Calculated properties

Ba2GaSnN (barium gallium tin nitride) (P2_1/m)
functional: r2SCAN+rVV10
crystallographic density Dx: 5.46 g/cm3
decomposition energy (negative if stable): -8 meV atom⁻¹
cohesive energy of the solid: 3.95 eV per atom
Fermi-level density of states: 0.07 per eV per atom

Fe-Ni-Ga compound Fe2NiGa (P4/nmm)
functional: PBE
largest local moment: 2.57 μB
saturation magnetisation μ_0M_s: 1.18 T
unsigned degree of spin polarisation at EF: 1 %
energy of the lowest non-ferromagnetic order relative to the ferromagnetic state: 46 meV per magnetic atom
measured: Fe2NiGa (inverse Heusler, Hg2CuTi type, F-43m): saturation moment per atom = 1.222 μB (SQUID magnetometry)